According to r²SCAN, Ta6Ni7Ir2Pt5 (Cm) has a mean atomic volume of 14.2 Å³ per atom. According to r²SCAN+rVV10, rhombohedral Cs5 F15 Pb3 (No. 160) has a mean atomic volume of 19.9 Å³ per atom. According to r²SCAN+rVV10, rhombohedral Cl3 Cu1 Sn1 (No. 161) has a mean atomic volume of 24.6 Å³ per atom. According to r²SCAN, rhombohedral O2 Rb1 Sm1 (No. 166) has a mean atomic volume of 18.2 Å³ per atom. Experimentally, O2 Rb1 Sm1 (R-3m) has a volume of 18.23 Å³/atom (diffraction).